Calculated properties

## ZrTiO4 (zirconium titanate) in Pc
LDA results
atomic volume: 10.5 Å³ per atom

## titanium chromium nitride (Ti3CrN4) in P4/mmm
PET-OMat-S (machine-learned potential) results
atomic volume: 9.4 Å³ per atom

## gallium aluminum arsenide (GaAlAs2) in Cm
r²SCAN+D3(BJ) results
atomic volume: 22.5 Å³ per atom

## CoNbO4 in C2/m
PBEsol results
atomic volume: 11.6 Å³ per atom
measured: volume = 11.76 Å³/atom (diffraction)